DFT results

cubic calcium titanate / MACE-MPA-0 (machine-learned potential) / formation energy -3.23 eV atom⁻¹ [lab value: CaTiO3 (Pnma): formation enthalpy -1661 kJ/mol, or -3.442 eV/atom (298 K, Kubaschewski's thermochemical tables)]